First-principles data

PBEsol gives CdPbSSe [R3m] (+1.5% biaxial strain in the (11-20) plane) a lattice parameter along the a axis of 4.107 Å, a cell parameter along the c axis of 20.22 Å, a density ρ of 7.374 g cm⁻³, a mean nearest-neighbour distance of 2.810 Å, a shortest bond length from Pb to its first coordination sphere of 2.971 Å and a longest Pb–neighbour distance in the first coordination sphere of 3.026 Å. revPBE gives Mn2BiCl [P3m1] (at 1.5 GPa) a largest atomic spin magnetic moment of 3.970 Bohr magnetons. PBE gives SnSi2Ge3 [I-4m2] (remark: doubtful: the gap is so narrow that the bands may be inverted) a mh* (harmonic average over directions) of 0.081 m0. PBEsol gives Cu2ScAlO4 [P-3m1] (remark: without LO-TO splitting) a maximum zone-center phonon frequency (no LO-TO splitting) of 760 cm⁻¹. PET-OMAD-S (machine-learned potential) gives WTeS6 [R-3] a lowest Γ-point phonon frequency excluding acoustic modes (imaginary reported as negative) of 69.96 cm⁻¹. PBE predicts that Fe3Co2Pt [Imma] has a magnetic moment per atom of 2.03 Bohr magnetons per atom. PBE+D3(BJ) gives ZrSnSe4 [P2/m] (on the lattice of ZrSnS4) a calculated VBM–CBM gap of 0.00 eV. r2SCAN gives Na2Hf3Cl8 [R3m] a V/N of 22.9 Å^3/atom. SevenNet-0+D3(BJ) (machine-learned potential) predicts that ZrSiO4 [R-3m] has a V/N of 22.8 Å^3/atom. When ZrSiO4 (I41/amd) is measured, the volume is 10.99 Å³/atom (diffraction). r2SCAN gives CsCl-type GdAg (remark: without LO-TO splitting) a maximum zone-center phonon frequency (no LO-TO splitting) of 107 cm⁻¹. PBEsol predicts that CoCu2Sn [P4mm] has an E_f of 0.13 eV atom⁻¹. r2SCAN predicts that Fe3GaN [Pm-3m] (remark: doubtful: a missing or small moment may come from starting with too little spin, or none) has a mean density of states in a window of roughly ±0.2 eV centred on EF of 0.711 states/eV per atom. PBEsol gives K4CuCrS4 [I222] an E_f of -0.90 eV atom⁻¹. PET-OMAD-S+D3(BJ) (machine-learned potential) predicts that HfSSe [P3m1] (+1% uniaxial strain along [11-20]) has a V/N of 21.5 Å^3/atom. MACE-MPA-0 (machine-learned potential) gives NiCu3 [Pmmm] (-2.4% biaxial strain in the (001) plane) an E_strained − E_unstrained of 11.33 meV/atom and a ⟨σ∥⟩ (tension positive) of -6.613 GPa. AM05 predicts that CsNbO3 [Amm2] has a mh* (harmonic average over directions) of 2.669 m0. PET-OMat-S (machine-learned potential) predicts that C15 ZrZn2 [Fd-3m] has an E_f of -0.30 eV atom⁻¹. Measurements on it find a formation enthalpy of -148 kJ/mol (298 K). PET-OMat-S (machine-learned potential) predicts that ScTe2Sb3Se [R3m] (-3% biaxial strain in the (10-10) plane) has an E_strained − E_unstrained of 6.233 meV/atom and a ⟨σ∥⟩ (tension positive) of -1.086 GPa. r2SCAN gives CdZnSSe [Pmm2] (+1.5% biaxial strain in the (100) plane) a lowest Γ-point phonon frequency excluding acoustic modes (imaginary reported as negative) of 62.69 cm⁻¹. Stillinger-Weber (force field) predicts that Cd5Zn2SSe6 [R3m] (+3% biaxial strain in the (10-10) plane) has an E_strained − E_unstrained of 15.67 meV/atom and a ⟨σ∥⟩ (tension positive) of 3.183 GPa. PBE+D3(BJ) gives Ga2TeSe [R3m] (-1.5% biaxial strain in the (0001) plane) a V/N of 26.7 Å^3/atom. PBEsol gives Fe2NCl [C2] a mean density of states in a window of roughly ±0.2 eV centred on EF of 0.815 states/eV per atom, a Fermi-surface average of vF of 1.434 10⁵ m/s, a spin polarization near the Fermi level of -40.74 % and a largest atomic spin magnetic moment of 1.631 Bohr magnetons. HSE06 gives RuWO5 [P4/mmm] a calculated VBM–CBM gap of 0.00 eV. PBE predicts that BaAl2TiO6 [R32] has a calculated smallest direct gap of 1.678 eV. PET-OMAD-S (machine-learned potential) gives Lu [P6_3/mmc] (-2.25% uniaxial strain along [0001], other dimensions held) a lowest Γ-point phonon frequency excluding acoustic modes (imaginary reported as negative) of 68.01 cm⁻¹. MACE-MPA-0 (machine-learned potential) gives Sr2ZrGeO6 [Fm-3m] an E_f of -2.91 eV atom⁻¹. r2SCAN predicts that SrSnS2 [P2_1/c] (on the lattice of BaSnS2) has a mean nearest-neighbour distance of 2.728 Å and an average Sr-site bond length (6 nearest neighbors) of 3.147 Å. LDA gives CoCu4O5 [P3m1] a mean density of states in a window of roughly ±0.4 eV centred on EF of 1.033 states/eV per atom, a spin polarization near the Fermi level of -5.95 % and a largest atomic spin magnetic moment of 2.140 Bohr magnetons. r2SCAN gives CdZn3Te4 [Pm] a calculated VBM–CBM gap of 1.63 eV. PBEsol predicts that Ru2NiAl3 [Cmmm] (+1.5% biaxial strain in the (001) plane) has a lattice parameter along the a axis of 4.161 Å, a cell length b of 12.52 Å, a cell parameter along the c axis of 2.987 Å, a density ρ of 7.296 g cm⁻³, a mean nearest-neighbour distance of 2.535 Å and a shortest bond length from Ru to its first coordination sphere of 2.508 Å. HSE06@PBE gives W2Mo2S3Se5 [P3m1] a calculated VBM–CBM gap of 1.04 eV. CHGNet 0.3.0 (machine-learned potential) gives fluorite-type CoSi2 [Fm-3m] a lowest Γ-point phonon frequency excluding acoustic modes (imaginary reported as negative) of 56.80 cm⁻¹.